Simulation summary

MnCoS2 (P-4m2) / LDA / D(E) averaged from about 0.2 eV below to about 0.2 eV above E_F 0.680 states/eV per atom / ⟨v_F⟩ 2.218 10⁵ m/s
orthorhombic TiNiGe (Pnma) / HSE06 (remark: doubtful: it includes the strain energy of another functional's geometry) / formation energy -0.73 eV per atom
Ga3Al2BAs6 (P3m1) / GFN1-xTB (tight binding) (remark: without LO-TO splitting) / top zone-centre optical mode 587 cm^-1
β1-Cu₃Al (Fm3̄m), -1% biaxial strain in the (111) plane / HSE06 / V/N 12.3 Å³ per atom
triclinic ordered In₂STe₀.₅Se₁.₅ (P1) / LDA (remark: doubtful: it includes the strain energy of another functional's geometry) / formation energy -0.44 eV per atom
tetragonal CdLaZnIn₂ (I4mm) / HSE06 / formation energy -0.45 eV per atom
rhombohedral ordered Mg₀.₂₅Hg₀.₅Zn₀.₂₅Se (R3m) / PET-OMAD-S (machine-learned potential) / G_VRH 15.42 GPa / VRH-averaged elastic modulus E 42.02 GPa / C11 75.37 GPa / C12 39.91 GPa / C13 36.13 GPa / C33 84.27 GPa
cubic TaRuPt₄ (F4̄3m) / PBEsol (remark: without LO-TO splitting) / top zone-centre optical mode 319 cm^-1
tetragonal ZrRh₂Ag (P4/mmm) / HSE06 / D(E) averaged from about 0.2 eV below to about 0.2 eV above E_F 0.508 states/eV per atom / ⟨v_F⟩ 4.742 10⁵ m/s / G_VRH 86.75 GPa / VRH-averaged elastic modulus E 225.8 GPa / C11 274.2 GPa / C12 122.3 GPa
In3AlAs4 (P3m1), +1.5% biaxial strain in the (0001) plane / DD-RSH-CAM / calculated smallest valence-to-conduction band gap at the same k-point 0.770 eV
orthorhombic Co₃Cu (Immm) / r2SCAN / V/N 11.0 Å³ per atom
orthorhombic CoPt₂ (Immm), on the lattice of RhPt2 / PBEsol (remark: without LO-TO splitting) / top zone-centre optical mode 164 cm^-1
MgCuF4 (P21/c) / SevenNet-l3i5 (machine-learned potential) (remark: without LO-TO splitting) / top zone-centre optical mode 496 cm^-1
rhombohedral CuInO₂ (R3̄m), on the lattice of CuTlO2 / BEEF-vdW / calculated VBM–CBM gap 0.00 eV
cubic Zn₂Si (Fm3̄m), +2% biaxial strain in the (001) plane / LDA / D(E) averaged from about 0.2 eV below to about 0.2 eV above E_F 0.222 states/eV per atom / ⟨v_F⟩ 10.05 10⁵ m/s / E_strained − E_unstrained 4.067 meV per atom / average in-plane stress (tensile positive) 1.517 GPa
MnP-type NiSi / MS-PBEl / calculated VBM–CBM gap 0.00 eV; vs experiment: band gap 0 eV (a metal, no gap)
rhombohedral InB₄As₂P₃ (R3m) / HSE06 / formation energy -0.06 eV per atom
orthorhombic Zn₇Se₆Te (Imm2) / PET-OMAD-S (machine-learned potential) / formation energy -0.63 eV per atom
CaAsH (P21/m) / PBEsol0+SOC / calculated smallest valence-to-conduction band gap at the same k-point 1.690 eV / G_VRH 27.70 GPa / VRH-averaged elastic modulus E 68.65 GPa / Voigt-Reuss-Hill Poisson ratio ν_VRH 0.239 / speed of sound (longitudinal, polycrystalline) 4.826 km s⁻¹ / v_t (polycrystal) 2.825 km s⁻¹
ScAlN2 (P-4m2), +2% biaxial strain in the (110) plane / AM05 / calculated smallest valence-to-conduction band gap at the same k-point 2.928 eV
IBrCl2 (P-1) / MACE-MPA-0+D3(BJ) (machine-learned potential) (remark: doubtful: it relaxed to a cell whose proportions differ from the given one's by over 8%) / V/N 34.0 Å³ per atom
Sc3AlN4 (C2/m), +1.5% biaxial strain in the (001) plane / PBEsol / E_strained − E_unstrained 6.382 meV per atom / average in-plane stress (tensile positive) 6.551 GPa
tetragonal ordered Mg₀.₈Zn₀.₂O (I4/m) / HSE06 / calculated VBM–CBM gap 5.17 eV
cubic MnNi₇ (Fm3̄m) / SevenNet-l3i5 (machine-learned potential) / formation energy -0.06 eV per atom